AlGaPAs in Cm, no. 8 by LAK → calculated electronic band gap 2.1 eV
ZrNbGe4 in F222 by r2SCAN+rVV10 (remark: doubtful: it includes the strain energy of another functional's geometry) → ΔH$_f$ -0.5 eV/atom
NiPdGe$_2$ in Pmn2$_1$, no. 31 by r2SCAN → electronic density of states near the Fermi level (within about 0.2 eV) 0.267 states/eV per atom
Sb$_4$S$_3$SeTe$_2$, isolated sheet, uniaxially strained by +4% along a shortest lattice vector by PW91 (remark: doubtful) → electron affinity 4.8 eV
EuCo$_4$Al in P6/mmm, no. 191 by PBE+U → largest on-site spin moment 6.740 Bohr magnetons
ordered Hf$_{0.5}$Zr$_{0.5}$O$_2$ in R$\bar{3}$m, no. 166, under 4 GPa by PET-OMat-S (machine-learned potential) → average volume per atom 11 A^3/atom
TiPtSi$_2$ in Pmn2$_1$, no. 31 by PBE → average volume per atom 16 A^3/atom
3R-molybdenum(IV) selenide, (0001) plane strained biaxially by +1.5% by GW (G0W0 from PBEsol) → calculated electronic band gap 1.0 eV; vs measured: MoSe2 (3-layer polytype, R3m): optical gap 1.51 eV (nanostructure, 2 layers, photoluminescence)
germanium(II) fluoride (GeF$_2$) in P2$_1$2$_1$2$_1$, no. 19, uniaxial strain ∥ [001]: +1.5% by PBE → calculated electronic band gap 4.1 eV
ScNiO3 in R3 by PBEsol (remark: doubtful: the cells may be in different spin or electronic states, so their differences needn't come from the stated change) → average volume per atom 10 A^3/atom
Ti2PdNiSi2 in P21/m by PET-OMat-S (machine-learned potential) → G$_H$ 82.69 GPa, VRH Young's modulus 212.6 GPa
AuCuNiSn in F$\bar{4}$3m, no. 216 by PET-OMat-S (machine-learned potential) → lowest optical phonon frequency at Γ (imaginary shown as negative) 103.7 cm^-1
MnFeTe$_2$ in P$\bar{3}$m1, no. 164, (0001) plane strained biaxially by +1% by r2SCAN+rVV10 → calculated electronic band gap 0.0 eV
MgMnOTe in Pm by PBEsol → electronic density of states near the Fermi level (within about 0.4 eV) 0.352 states/eV per atom, spin polarisation of the electronic states near the Fermi level 4.17 %, largest on-site spin moment 4.318 Bohr magnetons
In$_3$Ag$_5$O$_4$ in C2/m, no. 12 by PBEsol → electronic density of states near the Fermi level (within about 0.4 eV) 0.223 states/eV per atom
CoNiCu in P3m1, no. 156 by PBE → ΔH$_f$ 0.1 eV/atom
InGaSSe in P3m1, no. 156 by HSE06@PBE → calculated electronic band gap 1.4 eV
IrMn in P4/mmm by PBE (remark: not the ground state) → average volume per atom 13 A^3/atom; vs measured: volume 13.53 Å³/atom (diffraction)
WO3 in Pm-3m, -1% biaxial strain in the (110) plane by LDA → ΔE vs. the undeformed cell 4.016 meV/atom, mean in-plane stress σ$_∥$ (positive = tensile) -4.891 GPa
Ba₂O₆RuSn in P4/mmm by SevenNet-l3i5 (machine-learned potential) → average volume per atom 14 A^3/atom
Na$_2$MnNiF$_7$ in Imma, no. 74 by PBE+U → magnetic moment 0.2 μB/atom
Li$_2$PbGeSe$_4$ in I$\bar{4}$, no. 82 by SevenNet-0+D3(BJ) (machine-learned potential) → ΔH$_f$ -0.7 eV/atom
hexagonal dimanganese phosphide, lattice parameters set to Ru$_2$P values by PBEsol → electronic density of states near the Fermi level (within about 0.2 eV) 0.886 states/eV per atom, spin polarisation of the electronic states near the Fermi level -39.67 %, largest on-site spin moment 3.011 Bohr magnetons; vs measured: unstrained Mn2P (hexagonal, P-62m): ordered moment 0.02 μB (for Mn, 4.2 K, Mn I site)
ScTaO4 in Cmmm by PBE → bulk modulus B 187 GPa
zinc-blende beryllium monosulfide in F$\bar{4}$3m, no. 216 by PBEsol → ν$_{VRH}$ 0.222, polycrystalline longitudinal sound velocity 8.770 km/s, S-wave velocity of the polycrystalline material 5.241 km/s, Debye temperature from elastic wave velocities 713.5 K
PbZrO3 in Amm2 by LDA → calculated electronic band gap 2.6 eV
YScBN$_3$ in I4mm, no. 107 by PBEsol → density 4.423 g/cm3, mean distance to the closest neighbouring atom 1.661 Å, unit cell dimension a 3.435 Å, lattice constant c 11.88 Å, mean distance between the boron site and the 6 closest atoms 2.113 Å
Na$_2$Mg$_2$CS in P4mm, no. 99 by AM05 → electron band mass 0.18 m_e
AuSbTeSe in R3m, no. 160 by RPBE → electronic density of states near the Fermi level (within about 0.2 eV) 0.313 states/eV per atom, average Fermi velocity 8.500 10⁵ m/s
1T-PtSe2 in P-3m1 by PBE+D3(BJ) → elastic stiffness coefficient c$_{33}$ 61.68 GPa, elastic stiffness coefficient c$_{44}$ 45.07 GPa; vs measured: PtSe2 (layered, P-3m1): C33 31.8 GPa (film, low-frequency Raman and coherent phonon spectroscopy)
AlP2N3 in Fmm2 by LAK → electronic density of states near the Fermi level (within about 0.2 eV) 0.139 states/eV per atom
Ni$_3$Au$_3$Sn$_2$ in Amm2, no. 38, lattice parameters set to Ni$_3$Cu$_3$Sn$_2$ values by vdW-DF-cx → calculated electronic band gap 0.0 eV